First-principles data

CsKWO2F4 (Cm); HSE; calculated electronic band gap: 4.60 eV
PtZn2Cu (Cmmm); HISS; lowest ω_opt(Γ) (< 0 if imaginary): 68.42 cm-1
TiZrSi (I4/mmm); GGA-PBEsol; lowest ω_opt(Γ) (< 0 if imaginary): 139.8 cm-1
Mo2NaK3O8 (P-3m1); GGA-PBEsol; average electronic part of the relative permittivity: 2.772; long-wavelength refractive index n_∞ averaged over polarisation directions: 1.665; double refraction (n_e − n_o): 0.032
Y4S3O4 (Amm2); r²SCAN+D3(BJ); low-frequency dielectric constant: 16.1
Rh9CrTa2 (P-3m1); r²SCAN; mass density: 13.07 g/cm^3; ⟨d_NN⟩: 2.706 Å; unit-cell parameter a: 5.433 Å; c: 6.658 Å; ⟨d⟩ from the Cr site to its 12 NNs: 2.712 Å
Al2AsSb (I-42d); mTASK; calculated electronic band gap: 2.38 eV
orthorhombic CuGeO3 (Pmma); optB86b-vdW+U (remark: not the ground state); total magnetic moment per atom: 0.20 μB per atom
SnNaP (P3m1); WC; calculated electronic band gap: 0.57 eV [expt.: SnNaP (P63mc): optical gap = 0.95 eV (from a Tauc plot for an indirect gap, at an unstated temperature, by diffuse reflectance)]
PbTl2HgBr4 (C2/m), -2.25% (010) biaxial strain, out-of-plane dimension fixed; SCAN0; calculated E_g^dir: 3.639 eV
CdSb2 (I4122); TM; atomic volume: 30.5 Å^3/atom
Ga2InBSb3P (Cm); GGA-PBEsol (remark: without LO-TO splitting); top zone-centre optical mode: 579 cm-1
Zn3Pb2S3Te2 (R3m); r²SCAN (remark: without LO-TO splitting); top zone-centre optical mode: 299 cm-1
Ca4P2ClBr (P2/m); PET-OMAD-S+D3(BJ) (machine-learned potential); atomic volume: 24.0 Å^3/atom
Sr6HfO8 (Fm-3m); DSH+SOC; calculated E_g^dir: 6.762 eV
PtPdCu6 (P4/mmm), on the lattice of PtNiCu6; HSE; calculated electronic band gap: 0.00 eV